DFT results

ZnPbO2 (P4mm) by rev-vdW-DF2 => volume per atom 16.4 Å³/atom
Sc5InAlN7 (Cm), -2.4% biaxial strain in the (001) plane by revPBE => calculated direct band gap 0.987 eV
Ni3Sn2Bi2 (Cm) by SevenNet-0 (machine-learned potential) => bulk modulus 84 GPa
AuZn (Pm-3m), in the unit cell of CuZn by r2SCAN => bulk modulus 393 GPa
Cd3ZnS4 (P3m1), (0001) in-plane biaxial strain of +2.4% by PBE => volume per atom 25.5 Å³/atom
ScGaN2 (P3m1), under 3 GPa by PBE => a 3.371 Å, lattice parameter c 5.255 Å, theoretical density 4.583 g/cm^3, average nearest-neighbour interatomic distance 1.994 Å, ⟨d⟩ from the Ga site to its 4 NNs 2.006 Å
W2Mo2SeTe7 (P3m1) by PBE => electron band mass 0.59 mₑ
LaPt2B (P6222), (0001) in-plane biaxial strain of +3% by PET-OMAD-S (machine-learned potential) => volume per atom 17.6 Å³/atom; vs experiment: unstrained LaPt2B (P6222): volume = 17.38 Å³/atom (diffraction)
Ba2AgSb (Fm-3m), (110) in-plane biaxial strain of +1% by LDA (remark: without LO-TO splitting) => maximum zone-center phonon frequency (no LO-TO splitting) 101 cm^-1
Lu2GaBiO6 (P-6m2) by LDA => electron band mass 0.63 mₑ
ZrSnS2Se2, sheet, +1% biaxial strain in its plane by RPBE => electron affinity 6.18 eV
WMoSe4 (Pmma) by GFN1-xTB (tight binding) => volume per atom 19.3 Å³/atom
SnSi5 (I-4m2) by LAK => electron band mass 0.30 mₑ
In4TeSe2S (P3m1) by PBE+D3(BJ) => average nearest-neighbour interatomic distance 2.681 Å, a 4.076 Å, lattice parameter c 16.60 Å, ⟨d⟩ from the In site to its 4 NNs 2.711 Å
La2TiInO6 (P4/mmm) by r2SCAN => calculated band gap 0.00 eV
WCrAl10 (P312) by PBE => density of states within about 0.4 eV of the Fermi energy 0.251 states/eV per atom
ScAl3N4 (Cm) by PBEsol => volume per atom 11.3 Å³/atom
AuCuSn2 (Pnnm) by MACE-MPA-0 (machine-learned potential) => volume per atom 21.7 Å³/atom
Mg3Li2Au (P-3m1), (10-10) in-plane biaxial strain of -1.5% by PBEsol => density of states within about 0.2 eV of the Fermi energy 0.338 states/eV per atom, E_strained − E_unstrained 3.037 meV atom⁻¹, average in-plane stress (tensile positive) -1.623 GPa
2H-germanium by HSE06 => calculated direct band gap 0.397 eV
CdZn4S4Se (R3m) by Stillinger-Weber (force field) => volume per atom 21.4 Å³/atom
In4GaP5 (Imm2), uniaxial [001] strain of +3%, laterally clamped by PBE => E_strained − E_unstrained 6.457 meV atom⁻¹, axial stress under uniaxial loading (tensile positive) 2.682 GPa
GaSi2VO8 (I-4m2) by LDA => calculated direct band gap 1.500 eV
Cu3NbSe3S (R3m), +2% biaxial strain in the (11-20) plane, other dimensions held by r2SCAN => calculated band gap 1.56 eV
ZrTi5 (P-6m2), under 10 GPa by r2SCAN => volume per atom 16.9 Å³/atom
CuAu-ordered copper indium sulfide, [100] axis strained uniaxially by -1% by r2SCAN => volume per atom 21.1 Å³/atom; vs experiment: unstrained CuInS2 (I-42d): volume = 21.22 Å³/atom (diffraction)
Ni2PtPd (C2/m), -2% biaxial strain in the (001) plane by EAM (force field) => volume per atom 12.7 Å³/atom
Cd3S2Se (Cm) by HSE06@PBE => calculated direct band gap 1.787 eV
wurtzite boron arsenide by GFN1-xTB (tight binding) (remark: without LO-TO splitting) => maximum zone-center phonon frequency (no LO-TO splitting) 710 cm^-1; vs experiment: BAs (zinc blende, F-43m): highest zone-centre phonon = 697.7 cm⁻¹ (single crystal, Raman spectroscopy)
WTeO6 (P4mm) by HSE06@PBE => calculated direct band gap 2.920 eV
NbWCr2N2 (P4/nmm), (100) in-plane biaxial strain of +0.75% by r2SCAN => volume per atom 10.9 Å³/atom
Ba2InTaO6 (P4/mmm) by PET-MAD-S 1.6 (machine-learned potential) => lowest zone-centre optic mode frequency (negative when imaginary) -130.2 cm^-1